Calculations on Cs3KAu2Bi2 (space group Pm) with r²SCAN+rVV10 yield a formation enthalpy of -0.52 eV per atom.

With r²SCAN+rVV10, we obtain for Cs2AgI (space group Cmcm) a formation enthalpy of -0.81 eV per atom.

Calculations on the lanthanum silver telluride LaAgTe2 (space group P2_1/c) with r²SCAN+rVV10 yield a formation enthalpy of -1.14 eV per atom.

Calculations on Ba2PdCu3Sn4 (space group P-4m2) with DFT (r2SCAN) yield a formation enthalpy of -0.44 eV per atom.

When Zr3Al2 (P42/mnm) is measured, the formation enthalpy is -245 kJ/mol (tetragonal Al2Zr3 type (tP20), 298 K, solution calorimetry in liquid Al). With DFT (r2SCAN), we obtain for the Zr-Al compound Zr3Al2 (space group P4_2/mnm) a formation enthalpy of -0.44 eV per atom.

Calculations on CoCuYBaO5 (space group P4/nmm) with r²SCAN+U yield a formation enthalpy of -2.31 eV per atom.

When TlOH (phase not stated) is measured, the formation enthalpy is -238.9 kJ/mol (298 K). Calculations on TlOH (space group P2_1) with r²SCAN+rVV10 yield a formation enthalpy of -0.89 eV per atom.

With r²SCAN+rVV10, we obtain for Ba2SrAs (space group R3m) a formation enthalpy of -0.79 eV per atom.

With DFT (r2SCAN), we obtain for Nb4GeC2P (space group P-6m2) a formation enthalpy of -0.75 eV per atom.

With r²SCAN+rVV10, we obtain for the cesium cerium copper bromide Cs3CeCu2Br9 (space group P-3m1) a formation enthalpy of -1.56 eV per atom.

Calculations on the Ba-Pt-Ag-Au compound Ba6PtAgAu2 (space group R3) with DFT (r2SCAN) yield a formation enthalpy of -0.57 eV per atom.

With r²SCAN+U, we obtain for the sodium vanadium fluoride Na6VF8 (space group Fm-3m) a formation enthalpy of -2.97 eV per atom.

With r²SCAN+U, we obtain for Fr2CeCl6 (space group P-3m1) a formation enthalpy of -2.31 eV per atom.

Calculations on the lithium uranium iodide Li2UI6 (space group P-31c) with r²SCAN+rVV10 yield a formation enthalpy of -1.23 eV per atom.

Calculations on Sr3SbCl3 (space group Pm-3m) with r²SCAN+rVV10 yield a formation enthalpy of -2.26 eV per atom.

Calculations on the Pd-Zn compound Pd2Zn (space group I4/mmm) with DFT (r2SCAN) yield a formation enthalpy of -0.47 eV per atom.

Calculations on ordered Ta0.5Nb0.5Pt7 (space group P4/mmm) with DFT (r2SCAN) yield a formation enthalpy of -0.42 eV per atom.

With DFT (r2SCAN), we obtain for the Mg-Pt-Ga compound Mg3Pt2Ga (space group Fd-3m) a formation enthalpy of -0.77 eV per atom.

With DFT (r2SCAN), we obtain for KHTeO3 (space group P-1) a formation enthalpy of -1.37 eV per atom.

Calculations on the Sc-Pd compound Sc3Pd5 (space group Cmmm) with DFT (r2SCAN) yield a formation enthalpy of -0.90 eV per atom.

Calculations on the zinc rhodium oxide Zn3Rh3O8 (space group R-3m) with DFT (r2SCAN) yield a formation enthalpy of -1.24 eV per atom.

Calculations on RbLaCdCl6 (space group P-31c) with r²SCAN+rVV10 yield a formation enthalpy of -2.21 eV per atom.

With DFT (r2SCAN), we obtain for the Au-Hf-Al compound Au2HfAl (space group Fm-3m) a formation enthalpy of -0.52 eV per atom.

With DFT (r2SCAN), we obtain for YAu8Ga2 (space group C2/m) a formation enthalpy of -0.33 eV per atom.

Calculations on La5MgIn6 (space group Immm) with DFT (r2SCAN) yield a formation enthalpy of -0.56 eV per atom.

With DFT (r2SCAN), we obtain for Cs2NaCoH6 (space group P-3m1) a formation enthalpy of -0.30 eV per atom.

Calculations on the Ta-Mo compound TaMo7 (space group Cmmm) with DFT (r2SCAN) yield a formation enthalpy of -0.07 eV per atom.

Calculations on RbCuS4 (space group P212121) with DFT (r2SCAN) yield a formation enthalpy of -0.52 eV per atom.

Calculations on Mn7FeO10Cl3 (space group Fm-3m) with r²SCAN+U yield a formation enthalpy of -1.91 eV per atom.

With r²SCAN+rVV10, we obtain for C5H11NO (space group Fdd2) a formation enthalpy of -0.26 eV per atom.

With r²SCAN+rVV10, we obtain for Tl2Po5 (space group C2/m) a formation enthalpy of -0.09 eV per atom.

Calculations on FrInS2O8 (space group C2/m) with DFT (r2SCAN) yield a formation enthalpy of -1.76 eV per atom.